With DFT-r2SCAN, we obtain for CsPt (space group P63/mmc) a crystal density of 7.40 g/cc, an energy relative to the most stable decomposition products of 127 meV atom⁻¹, an atomisation energy per atom of 3.27 eV atom⁻¹ and a total DOS at the Fermi energy of 0.48 per eV per atom.
With DFT-r2SCAN, we obtain for Ga5CuS8 (space group F-43m, No. 216) a magnetic moment per atom of 0.00 Bohr magnetons per atom.
Calculations on BiSnTi6 (space group Pm-3, No. 200) with DFT-r2SCAN yield a heat of formation of -0.26 eV atom⁻¹.
With DFT-r2SCAN, we obtain for LaSbS3 (space group Pnma) a crystal density of 4.99 g/cc, an energy relative to the most stable decomposition products of 41 meV atom⁻¹ and an atomisation energy per atom of 4.44 eV atom⁻¹.
With r2SCAN+U, we obtain for Ti3CaO7 (space group Pnma, No. 62) a heat of formation of -3.27 eV atom⁻¹.
Calculations on the (001) surface of KCu3O4 (space group Cmmm) (slab: large) with DFT-r2SCAN yield a r²SCAN adsorption energy of H of -0.84 eV.
Calculations on Bi4Au3Nd3 (space group I-43d, No. 220) with r2SCAN+rVV10 yield a splitting between the lowest and next conduction bands at the conduction band minimum of 0.54 eV, a smallest energy separation to the next band among states near the valence band maximum of 0.00 eV, a hole effective mass in the lightest direction of 1.19 m_e, a hole effective mass in the heaviest direction of 1.19 m_e, an energy separation between the VBM and the opposite-spin valence band edge of 0.00 eV and a VB1–VB2 splitting at the VBM of 0.00 eV.
Calculations on ZnY2Ge3 (space group Pnma, No. 62) with DFT-r2SCAN yield a bulk modulus of 80 GPa.
With DFT-r2SCAN, we obtain for Sn7Ag24Co (space group Imm2, No. 44) (remark: the magnetic order is undecided) a magnetic moment per atom of 0.07 Bohr magnetons per atom.
Experiment gives BaGa2GeSe6 (alloy, R3) a band gap of 2.22 eV. With DFT-HSE06, we obtain for BGGSe (BaGa2GeSe6) (space group P1, No. 1) a calculated energy gap of 2.78 eV.
Calculations on ZnMg2S3 (space group Cc, No. 9) with DFT-r2SCAN yield an average volume per atom of 21.6 Å3/atom.
Calculations on Ta4InBi3O16 (space group P2, No. 3) with DFT-r2SCAN yield a self-trapping energy for holes of 0.535 eV and a single-particle level of the hole polaron measured from the VBM of 2.01 eV.